1. Cr4Sn2CN [P-3m1]: WC cell volume per atom 13 Å3/atom
2. BaSrHf₂S₆ [P6̄m2]: GGA-PBE cell volume per atom 25 Å3/atom
3. rutile RuO$_{2}$, under biaxial strain of +2.4% in the (001) plane: MACE-MPA-0 (machine-learned potential) cell volume per atom 11 Å3/atom [experimental value: unstrained RuO2 (P42/mnm): volume = 10.46 Å³/atom (diffraction)]
4. La$_{3}$YO$_{6}$ [No. 148]: SevenNet-0 (machine-learned potential) cell volume per atom 18 Å3/atom
5. Cs$_{3}$Sb [No. 225], external pressure of 2 GPa: PET-OMat-S+D3(BJ) (machine-learned potential) cell volume per atom 42 Å3/atom
6. Si$_{3}$C [No. 160], external pressure of 15 GPa: GGA-PBE cell volume per atom 13 Å3/atom
7. Al$_{2}$NP [No. 156]: r²SCAN cell volume per atom 15 Å3/atom
8. BaCdAsF [No. 129]: PET-MAD-S 1.6 (machine-learned potential) cell volume per atom 23 Å3/atom
9. HfSnS$_{2}$Se$_{2}$ [No. 156], under biaxial strain of -1% in the (0001) plane: rev-vdW-DF2 cell volume per atom 24 Å3/atom
10. Dy3NiGaSe7 [P63]: GGA-PBE cell volume per atom 23 Å3/atom
11. chalcopyrite MgSiAs$_{2}$: PBE+D3 cell volume per atom 24 Å3/atom
12. HfTlAlBi$_{2}$ [No. 115], under biaxial strain of -1.6% in the (100) plane: GGA-PBEsol cell volume per atom 30 Å3/atom
13. CdZn$_{3}$S$_{4}$ [No. 156], under biaxial strain of +0.75% in the (10$\bar{1}$0) plane: PET-MAD-S 1.6+D3(BJ) (machine-learned potential) cell volume per atom 21 Å3/atom
14. Cd$_{6}$S$_{3}$Se$_{2}$Te [No. 157], uniaxial strain ε = +1.5% along [1$\bar{1}$00]: DFT-LDA cell volume per atom 27 Å3/atom
15. Ta$_{2}$NS [No. 38], uniaxial strain ε = -2.4% along [010]: PET-OMAD-S (machine-learned potential) cell volume per atom 14 Å3/atom
16. In$_{4}$Ga$_{3}$P$_{5}$As$_{2}$ [No. 160]: GGA-PBEsol cell volume per atom 24 Å3/atom
17. In2Al2NAs3 [R3m]: GGA-PBEsol cell volume per atom 22 Å3/atom
18. LaMnSi$_{2}$ [No. 63], under biaxial strain of +2.4% in the (100) plane: SevenNet-l3i5 (machine-learned potential) cell volume per atom 19 Å3/atom [experimental value: unstrained LaMnSi2 (Cmcm): volume = 18.86 Å³/atom (293 K, diffraction)]
19. Mo: DFT-LDA cell volume per atom 15 Å3/atom [experimental value: volume = 15.58 Å³/atom (diffraction)]
20. PbSi$_{7}$C$_{8}$ [No. 160], under biaxial strain of +1% in the (0001) plane: GGA-PBEsol cell volume per atom 11 Å3/atom
21. Sc$_{2}$O$_{3}$ [No. 148], external pressure of 4 GPa: GGA-PBEsol cell volume per atom 12 Å3/atom [experimental value: Sc2O3 (Ia-3) at ambient pressure: volume = 11.80 Å³/atom (diffraction)]
22. Ag: PW91 cell volume per atom 18 Å3/atom [experimental value: volume = 17.06 Å³/atom (diffraction)]
23. CaSO$_{4}$ [No. 216], uniaxial strain ε = -0.5% along [001]: GGA-PBE cell volume per atom 26 Å3/atom [experimental value: unstrained CaSO4 (Cmcm): volume = 12.73 Å³/atom (diffraction)]
24. SrAl2ZrO6 [I-42m], at 5 GPa: GGA-PBEsol cell volume per atom 10 Å3/atom
25. PbCaHf$_{2}$O$_{6}$ [No. 123]: GGA-PBEsol cell volume per atom 14 Å3/atom
26. Mg$_{2}$Cd$_{2}$Se$_{3}$Te [No. 8], under biaxial strain of -1.2% in the (001) plane: PET-OMat-S (machine-learned potential) cell volume per atom 30 Å3/atom
27. Cs$_{4}$Ti$_{2}$S$_{5}$ [No. 8]: PET-OMat-S (machine-learned potential) cell volume per atom 43 Å3/atom
28. ScGaN2 [P3m1]: GGA-PBE cell volume per atom 13 Å3/atom
29. Ca$_{2}$NiH$_{4}$ [No. 65]: GGA-PBEsol cell volume per atom 12 Å3/atom
30. Sn$_{2}$SSe [No. 166]: MACE-MPA-0 (machine-learned potential) cell volume per atom 26 Å3/atom
31. SnRuSe$_{4}$ [No. 65]: MACE-MPA-0 (machine-learned potential) cell volume per atom 26 Å3/atom
32. Pb2TiSnO6 [I4mm], -0.5% biaxial strain in the (001) plane: MACE-MPA-0 (machine-learned potential) cell volume per atom 14 Å3/atom